{"formula": "CrB-type NiB", "xc": "rVV10", "cell length a [Å]": 2.972, "lattice parameter b [Å]": 7.383, "length of lattice vector c [Å]": 2.985, "expt.": "a = 2.93 Å (oC8, on the paper's own axes)"}
{"formula": "L12 Cu3Au", "xc": "LAK", "isotropic shear modulus [GPa]": 42.7, "isotropic Young's modulus [GPa]": 116, "polycrystalline Poisson's ratio ν": 0.356, "stiffness matrix element C11 [GPa]": 165, "stiffness matrix element C12 [GPa]": 118, "stiffness matrix element C13 [GPa]": 118, "expt.": "C11 = 190.7 GPa (fcc, single crystal, ordered), C12 = 138.3 GPa (single crystal); Cu3Au (fcc, Fm-3m): Young's modulus = 114.74 GPa (polycrystal)"}
{"formula": "Na3WO4Cl", "sg": "P4/nmm", "xc": "BEEF-vdW", "cell length a [Å]": 7.620, "length of lattice vector c [Å]": 5.423, "expt.": "a = 7.518, c = 5.36 Å (293 K, diffraction)"}
{"formula": "Ag", "xc": "BEEF-vdW", "cell length a [Å]": 4.212, "expt.": "a = 4.085 Å"}
{"formula": "Na2MnGe2Se6", "sg": "I4/mcm", "xc": "GGA-PBE", "E_form [eV per atom]": -0.58}
{"formula": "NbBr5", "sg": "P-1", "xc": "optB88-vdW", "V/N [Å^3/atom]": 31.0, "expt.": "volume = 30.28 Å³/atom (215 K, diffraction)"}
{"formula": "Y3Sc2Al3O12 garnet", "xc": "SCAN", "cell length a [Å]": 12.316, "expt.": "a = 12.324 Å"}
{"formula": "NdB4", "sg": "P4/mbm", "xc": "optB86b-vdW", "cell length a [Å]": 7.226, "length of lattice vector c [Å]": 4.111, "expt.": "a = 7.219, c = 4.102 Å (tetragonal)"}
{"formula": "L21 Pd2HfAl", "xc": "optB86b-vdW", "cell length a [Å]": 6.384, "expt.": "a = 6.376 Å (polycrystal, powder XRD)"}
{"formula": "A15 Cr3Si", "xc": "LDA", "isotropic shear modulus [GPa]": 172, "isotropic Young's modulus [GPa]": 428, "polycrystalline Poisson's ratio ν": 0.248, "stiffness matrix element C11 [GPa]": 542, "stiffness matrix element C12 [GPa]": 154, "stiffness matrix element C13 [GPa]": 154, "expt.": "shear modulus = 137 GPa, Young's modulus = 351 GPa, Poisson's ratio = 0.286, C11 = 415.5 GPa (single crystal, ultrasonic wave speeds), C12 = 98.7 GPa"}
{"formula": "rock salt HfN", "xc": "r²SCAN", "cell length a [Å]": 4.523, "expt.": "a = 4.53 Å (cubic, 298 K)"}
{"formula": "CrB-type ZrNi", "xc": "revPBE", "cell length a [Å]": 3.317, "lattice parameter b [Å]": 10.053, "length of lattice vector c [Å]": 4.098, "expt.": "a = 3.268, b = 9.937, c = 4.101 Å (diffraction, on the paper's own axes)"}
{"formula": "Ba2BiFeS5", "sg": "Pnma", "xc": "revPBE", "remark": "in its own antiferromagnetic order", "magnetization M [μ_B/atom]": 0.00}
{"formula": "CePt2", "sg": "Fd-3m", "xc": "PET-OMat (a learned potential that was trained on PBE), at its own relaxed structure and not DFT's", "E_form [eV per atom]": -1.01}
{"formula": "FeCr2O4", "sg": "Fd-3m", "xc": "B3LYP", "theoretical smallest direct band-gap energy Eg,dir [eV]": 3.16, "expt.": "FeCr2O4 (Fddd): band gap = 2.5 eV (single crystal, 10 K, optical conductivity onset from reflectivity)"}
{"formula": "K2PdSe10", "sg": "Pbam", "xc": "r²SCAN", "cohesive energy (Ec) [eV per atom]": 2.85}
{"formula": "Yb2Ti2O7", "sg": "Fd-3m", "xc": "revPBE+D3", "Yb spin moment [Bohr magnetons]": 0.78, "expt.": "ordered moment = 0.87 μB (for Yb, neutron powder diffraction)"}
{"formula": "Pr2Te4O11", "sg": "C2/c", "xc": "AM05", "cell length a [Å]": 12.661, "lattice parameter b [Å]": 5.268, "length of lattice vector c [Å]": 16.528, "angle β between lattice vectors a and c [°]": 104.67}
{"formula": "Cs2CdGe3Se8", "sg": "P212121", "xc": "rVV10", "cell length a [Å]": 7.789, "lattice parameter b [Å]": 12.528, "length of lattice vector c [Å]": 18.173, "expt.": "a = 7.705, b = 12.682, c = 17.821 Å (293 K, diffraction, on the paper's own axes)"}
{"formula": "OsO2", "sg": "P42/mnm", "xc": "RPBE", "magnetization M [μ_B/atom]": 0.00}
{"formula": "NaMgF3", "sg": "Pnma", "xc": "vdW-DF3-opt2", "theoretical bandgap energy [eV]": 6.92}
{"formula": "cubic SrCl2", "xc": "PBE0", "total (electronic + ionic) dielectric constant": 7.7, "expt.": "static permittivity = 9.19 (298 K)"}
{"formula": "CrVO4-type InVO4", "xc": "vdW-DF-cx", "E_form [eV per atom]": -2.12}
{"formula": "D022 VAl3", "xc": "r2SCAN+rVV10", "E_form [eV per atom]": -0.33, "expt.": "formation enthalpy = -111 kJ/mol (at 298 K, by calorimetry)"}